When GdCu18In9Ga8O36 [P1, no. 1] is calculated with HSE, the calculated bandgap energy is 1.92 eV.

We ran r²SCAN on Ir2Zn11 [I-43m] and found that its calculated bandgap energy is 0.00 eV.

When CdI2-type ZrTe2 is calculated with r2SCAN+D4, the calculated bandgap energy is 0.00 eV.

We ran HSE on Pb5Hf4ZrO15 [R3m] and found that its calculated bandgap energy is 4.14 eV.

We ran an optimally tuned hybrid with spin-orbit coupling on alpha-GaGeTe and found that its calculated bandgap energy is 0.82 eV.

When Ca2MgCl6 [C2/m, no. 12] is calculated with r2SCAN+rVV10, the calculated bandgap energy is 5.71 eV.

When ZnGeBr6 [C2/c] is calculated with HSE, the calculated bandgap energy is 4.30 eV.

We ran HSEsol on SrPbCu16Be7Si7Te32 [P-42m, no. 111] and found that its calculated bandgap energy is 0.35 eV.

We ran HSE on CdSn3O7 [P-1, no. 2] and found that its calculated bandgap energy is 2.49 eV.

We ran HSE on ZnInSbTe [R3m] and found that its calculated bandgap energy is 1.02 eV.

We ran HSE on Sc2RhIn [Fm-3m] and found that its calculated bandgap energy is 0.00 eV.

We ran DD-RSH-CAM with spin-orbit coupling on Pb6Y2HfSn2Te13 [P-1, no. 2] and found that its calculated bandgap energy is 0.91 eV.

We ran r²SCAN on NaBaZrSbO6 [R-3, no. 148] and found that its calculated bandgap energy is 4.15 eV.

When SnWO4 [Pnma, no. 62] is calculated with HSE, the calculated bandgap energy is 4.00 eV. Experimentally, SnWO4 (β, P213) has a band gap of 2.7 eV (approximate).

We ran HSE on K2ZnNiO4 [P2/c, no. 13] and found that its calculated bandgap energy is 2.34 eV.

When LiGeB6 [Cmce, no. 64] is calculated with DD-RSH-CAM with spin-orbit coupling, the calculated bandgap energy is 2.68 eV.

When Cu2MgGeSe4 [I-42m, no. 121] is calculated with HSE06 with spin-orbit coupling, the calculated bandgap energy is 1.18 eV.

When LiMgAs [F-43m] is calculated with G0W0 with spin-orbit coupling, the calculated bandgap energy is 2.45 eV.

When Zr8Ge2C7 [P-3m1, no. 164] is calculated with r²SCAN, the calculated bandgap energy is 0.00 eV.

We ran HSE on GdCd7Zn8AsTe7Se8 [Cm, no. 8] and found that its calculated bandgap energy is 1.71 eV.

We ran r2SCAN+rVV10 on Ru3GaAs2 [Pnma, no. 62] and found that its calculated bandgap energy is 0.00 eV.

We ran HSE on RbCuHfS3 [Cmcm, no. 63] and found that its calculated bandgap energy is 1.70 eV. In experiments on it, the band gap is 1.7 eV (powder, diffuse reflectance).

We ran HSE on CoAlO3 [R-3, no. 148] and found that its calculated bandgap energy is 4.54 eV.

We ran HSE on Ti12GeW2O32 [C2, no. 5] and found that its calculated bandgap energy is 3.87 eV.

When Pb15GdGeS15 [I4mm] is calculated with r²SCAN, the calculated bandgap energy is 0.00 eV.

We ran evGW0 on KNb2Cl9 [P63/mmc] and found that its calculated bandgap energy is 2.34 eV.

We ran r2SCAN+U on K3Mo4O12 [R-3, no. 148] and found that its calculated bandgap energy is 2.35 eV.

When AgGa5Se8 [P1, no. 1] is calculated with HSE, the calculated bandgap energy is 1.65 eV.

We ran HSE on BeO [P63mc, no. 186] and found that its calculated bandgap energy is 9.50 eV. In experiments on BeO (wurtzite, P63mc), the band gap is 10.6 eV.

When CaSnF6 [P42/mcm, no. 132] is calculated with r2SCAN+rVV10, the calculated bandgap energy is 5.99 eV.

We ran r2SCANh on Mg3NiO4 [Cm] and found that its calculated bandgap energy is 3.19 eV.

We ran r2SCANh on BaNb2O4 [Cmm2, no. 35] and found that its calculated bandgap energy is 1.28 eV.